| Crystal | Space group | Case | measured | Theory | Cell volume per atom [A^3/atom] |
|---|---|---|---|---|---|
| B2 MgLa | Pm-3m | ε<sub>biax</sub> = -1% in the (001) plane | unstrained MgLa (Pm-3m): volume 31.05 Å³/atom (diffraction) | PBE | 31 |
| TlAsGe2N4 | I-4 | - | - | PBEsol | 14 |
| Ca<sub>2</sub>Co<sub>3</sub>As<sub>4</sub> | I4/mmm | - | - | PBE | 17 |
| Cd<sub>2</sub>Sn<sub>2</sub>AsP<sub>3</sub> | Fmm2 | - | - | r²SCAN | 26 |